{"compound": "NbMoCo2Si2", "space_group": "Pmn21", "method": "LDA", "mean atomic volume [Å³/atom]": 12}
{"compound": "cubic NiTi2", "space_group": "Fm-3m", "system": "(1 1 1) facet, 16.7 Å slab", "method": "PBEsol", "D(E) averaged from about 0.2 eV below to about 0.2 eV above EF [states/eV per atom]": 1.723}
{"compound": "hcp Zn", "system": "(0001) facet, 7.4 Å slab", "method": "PET-OMat-S (machine-learned potential)", "surface energy γ [J/m^2]": 0.4, "measured": "surface energy 0.575 J/m² (hcp, single crystal, (0001) face, cleavage)"}
{"compound": "α-MoSi2", "space_group": "I4/mmm", "system": "(0 0 1) facet, 15.7 Å slab", "method": "PBE", "D(E) averaged from about 0.2 eV below to about 0.2 eV above EF [states/eV per atom]": 0.246}
{"compound": "monoclinic LaLuO3", "space_group": "P21/m", "system": "(0 1 0) facet, 7.5 Å slab", "method": "r²SCAN", "remark": "doubtful: the cells may differ in a second way, such as a distortion that only some of them made, so their differences needn't come from the stated change", "ionization energy [eV]": 4.4}
{"compound": "monoclinic SiGe", "space_group": "Cm", "system": "V_Ge^0 (site 1 of 5), 30-atom supercell, Ge-rich conditions", "method": "PBEsol", "formation enthalpy [eV]": 2.8}
{"compound": "orthorhombic PtGe2", "space_group": "Pnnm", "system": "As_Ge, substituted fraction x = 1/16", "method": "LAK", "D(E) averaged from about 0.4 eV below to about 0.4 eV above EF [states/eV per atom]": 0.318}
{"compound": "W2MoReSe4S4", "system": "sheet", "method": "PBEsol", "remark": "doubtful", "D(E) averaged from about 0.4 eV below to about 0.4 eV above EF [states/eV per atom]": 0.357, "spin polarization near EF [%]": 18.66}
{"compound": "monoclinic Bi2Sb2SeTe5", "space_group": "Pm", "method": "PBE+D3(BJ)", "average interlayer spacing [angstrom]": 9.980}
{"compound": "orthorhombic HfZrTi2O8", "space_group": "Imm2", "method": "GLLB-SC", "hole effective mass (harmonic mean over directions) [m₀]": 2.018}
{"compound": "K2AgNbS4", "space_group": "Fddd", "method": "r²SCAN", "mean atomic volume [Å³/atom]": 28, "measured": "volume 27.62 Å³/atom (diffraction)"}
{"compound": "rhombohedral MgSiN2", "space_group": "R3m", "system": "C_N (3-fold site), substituted fraction x = 1/14", "method": "PBE", "remark": "doubtful: the moment doesn't fit the electron count, so bands are partly filled on this k-mesh", "total spin moment per cell [μB]": 0.778, "largest single-site spin moment (m_max) [μB]": 0.084}
{"compound": "HfTiSe2Te2", "space_group": "P3m1", "system": "Sn substituting for Ti, 1 in 4", "method": "PBE+D3(BJ)", "D(E) averaged from about 0.4 eV below to about 0.4 eV above EF [states/eV per atom]": 0.341}
{"compound": "trigonal Ga4SeS3", "space_group": "P3m1", "system": "I_Se, substituted fraction x = 1/4", "method": "PBE+D3(BJ)", "remark": "doubtful: the moment doesn't fit the electron count, so bands are partly filled on this k-mesh", "total spin moment per cell [μB]": 0.875, "largest single-site spin moment (m_max) [μB]": 0.054}
{"compound": "LiBGeO4", "space_group": "I-4", "system": "(100) surface, 9.0 Å film", "method": "PBE", "electron affinity [eV]": 3.9}
{"compound": "monoclinic Sb6SSe4Te4", "space_group": "Cm", "system": "two-dimensional structure, 1L", "method": "rVV10", "formation energy from the elements [eV per atom]": -0.1}